Calculated properties

Y4Hf2As5P (Cm) (-2.4% uniaxial strain along [010]) was studied in PBEsol, where its V/N equals 21 Å^3/atom. Within r2SCAN+D3(BJ), 2H-WS<sub>2</sub> (P6<sub>3</sub>/mmc) is found to have a harmonic mean of the directional hole effective masses of 0.643 m₀. Measurements on WS2 (single-layer 2H, P63/mmc) find a hole mass of 0.45 m_e (monolayer, doped, 85 K, ARPES).